Calculated properties

## 2H-TaS2 (P63/mmc), sheet, 2 layers
GGA-PBE results
work function φ: 5.97 eV
measured: TaS2 (P63/mmc): work function = 5.6 eV